First-principles data

Compound; Space group; Method; Result; experiment
La2Ni5Cu5; Pmmm; r2SCAN; "plasma frequency ωp 3.68 eV; rms Fermi velocity ⟨v_F²⟩^(1/2) 4.54 ×10⁵ m/s; ρ0λ product 17.1 ×10⁻¹⁶ Ω m²; minimum plasma frequency 3.43 eV; largest principal value of ωp 3.95 eV; figure of merit ρλ along the optimal transport axis 15.4 ×10⁻¹⁶ Ω m²"; -
lithium copper fluoride Li₂CuF₄; P4₁22; r2SCAN+U; "formation energy relative to the convex hull 3 meV atom⁻¹; crystallographic density Dx 3.55 g/cc"; -
ordered Na₀.₅Li₀.₅Al₂SiO₆H; C2; r2SCAN; "formation energy relative to the convex hull 0.0 meV atom⁻¹; cohesive energy Ec 5.79 eV/atom; crystallographic density Dx 2.96 g/cc"; Na0.5Li0.5Al2SiO6H (ephesite-2M1, C2/c): density 2.97 g/cm³
calcium phosphide Ca₅P₈; C2/m; HSE06; "computed direct band gap 1.91 eV; computed band gap including spin-orbit coupling 1.88 eV"; -
HfTa2Se6; C2/m; r2SCAN+rVV10; "average Bader volume per Hf atom 12.8 Å^3; average Bader volume per Ta atom 13.7 Å^3; average Bader volume per Se atom 27.9 Å^3"; -
niobium copper germanide NbCuGe; P4/nmm; r2SCAN; "wavelength of the reflectance dip 540 nm; reflectivity at the dip 48 %"; -
strontium copper phosphide SrCuP₂; Fmm2; r2SCAN; absorptive part ε2 of the interband dielectric function averaged from 800 to 2500 nm 12; -
magnesium nickel phosphide MgNi₄P₂; P4₂/mnm; r2SCAN; "real part ε1 of the complex permittivity for 633 nm light -6.0; imaginary permittivity ε″ at 633 nm 15"; -
KNiCl3; P63/mmc; r2SCAN+U; atomic volume 24.1 Å^3/atom; KNiCl3 (P63cm): volume 23.80 Å³/atom (diffraction)
lithium americium tungsten oxide LiAmW₂O₈; P2/c; HSE06; computed direct band gap 3.03 eV; -
Cs3HSe2O8; C2/c; r2SCAN + spin-orbit coupling; "energy separation of the spin-split valence bands 0.00 meV; valence-band spin-splitting strength αv 0.00 eV Å; spin splitting of the conduction band 0.00 meV; linear spin-splitting coefficient of the conduction band 0.00 eV Å"; -
manganese chromium telluride Mn₃CrTe₈; R-3m; r2SCAN+rVV10; "μ_0M_s 0.42 T; spin polarisation P(EF) 50 %"; -